compound	space group	case	theory	remark	result	observed
15R-silicon carbide	-	[112̄0] axis strained uniaxially by +0.8%	non-SCC DFTB (tight binding)	-	lowest zone-centre optic mode frequency (negative when imaginary) 170.5 cm⁻¹	-
N₄NbTi₂Zr	Pmm2	-	PET-OMat-S (machine-learned potential)	without LO-TO splitting	top zone-centre optical mode 647 cm⁻¹	-
C₈Si₇Sn	R3m	-	PET-OMat-S+D3(BJ) (machine-learned potential)	-	single-crystal elastic constant C44 141.2 GPa; VRH Poisson's ratio 0.177; Vickers hardness predicted by an empirical model 24.99 GPa; isotropic aggregate V_P 10.39 km s⁻¹; transverse elastic wave velocity in the polycrystal 6.507 km s⁻¹; θ_D from the mean sound velocity 961.6 K	-
AsGa₅N₂P₂	R3m	-	TM	doubtful: it includes the strain energy of another functional's geometry	formation energy from the elements -0.16 eV/atom	-
GeO₄Rh	Cmmm	[010] axis strained uniaxially by -1%	r²SCAN	-	lowest zone-centre optic mode frequency (negative when imaginary) 130.4 cm⁻¹	-
BaGeP₂Se₈	C2/m	-	vdW-DF-cx	-	density of states within about 0.4 eV of the Fermi energy 0.356 states/eV per atom	-
AgI₆InNaY	R3	(0001) biaxial strain, ε = -2%	HSE06	-	calculated lowest direct bandgap 3.339 eV; energy relative to the unstrained structure 2.200 meV per atom; average in-plane stress (σ_xx + σ_yy)/2 (tensile > 0) -0.431 GPa	-
CLu₃	Immm	-	r²SCAN	-	volume per atom 22.8 Å3/atom	-
Al₂InN₄Sc	P2/m	(001) biaxial strain, ε = +1%	HSE06	-	calculated electronic band gap 3.09 eV	-
GaIn₃PSb₃	Pm	+4.5% [001]/[010] shear strain	SevenNet-l3i5 (machine-learned potential)	-	energy relative to the unstrained structure 3.544 meV per atom; tangential stress 0.783 GPa	-
La2CuOsSi6	Amm2	-	HSE06	-	formation energy from the elements -0.59 eV/atom	-
CdGeSe₄Zn	I4̄	[100] axis strained uniaxially by -2.4%	PBEsol	doubtful	ε(0) 11.8	-
Ca₂Ga₃Si	Cm	-	r²SCAN	-	volume per atom 20.7 Å3/atom	-
InY₄Zn	P4/mmm	-	SevenNet-0 (machine-learned potential)	-	bulk elastic modulus 55 GPa	-
wurtzite CdSe	P63mc	-	HSE06	-	volume per atom 29.0 Å3/atom	volume = 28.05 Å³/atom (diffraction)
MgSi	Cmcm	-	r²SCAN	-	volume per atom 18.6 Å3/atom	-
AsCuLi₂S₄	I4̄2m	-	HISS	-	volume per atom 19.2 Å3/atom	-
CuSeO3	P-1	at 6 GPa	r2SCAN+D3(BJ)	not the ground state	magnetic moment 0.20 μ_B/atom	CuSeO3 (Pnma) at ambient pressure: saturation moment per atom = 0.14 μB (powder, magnetometry)
AgZnAsO4	I-4	-	LDA	-	calculated electronic band gap 0.75 eV	-
ScHfZr3	Cm	+2.4% biaxial strain in the (001) plane	r²SCAN	without LO-TO splitting	top zone-centre optical mode 190 cm⁻¹	-
CoP₂RuZr	I4̄m2	-	HISS+SOC	-	calculated electronic band gap 0.00 eV	-
CsCl-type InLa	Pm-3m	-	HSE06	-	volume per atom 30.5 Å3/atom	-
AuCd	Pnma	-	PBEsol	-	density of states within about 0.2 eV of the Fermi energy 0.275 states/eV per atom	-
C₂GePZr₄	P6̄m2	-	PBEsol	-	bulk elastic modulus 166 GPa	-
IrNiSn₄	P4/mmm	-	OFR2	-	formation energy from the elements -0.25 eV/atom	-
Zn6TiO8	Fm-3m	-1.5% uniaxial strain along [111]	PBEsol	-	ε(0) 29.4	-
α-sodium aluminate	-	-	PBEsol	-	highest Gamma-point phonon wavenumber of the calculated cell 664.0 cm⁻¹	-
Hg₇S₂Se₃Te₂	R3m	-	HSE06	-	formation energy from the elements -0.26 eV/atom	-
Hf₆N₂O	P3̄1m	under 2.5 GPa	r²SCAN	without LO-TO splitting	top zone-centre optical mode 530 cm⁻¹	-
zinc-blende ZnSe	F-43m	-2% biaxial strain in the (110) plane	PBEsol	-	volume per atom 21.9 Å3/atom	unstrained ZnSe (F-43m): volume = 22.76 Å³/atom (diffraction)
Nb3HfCN3	I4mm	-	MACE-MPA-0 (machine-learned potential)	-	Voigt–Reuss–Hill shear modulus 95.90 GPa; E_Hill 258.6 GPa; single-crystal elastic constant C11 604.6 GPa; single-crystal elastic constant C12 168.0 GPa; single-crystal elastic constant C13 163.5 GPa; single-crystal elastic constant C33 405.1 GPa	-
GaIr₂Zr	I4/mmm	-	vdW-DF	-	density of states within about 0.2 eV of the Fermi energy 0.253 states/eV per atom; ⟨v_F⟩ 8.110 10⁵ m/s	-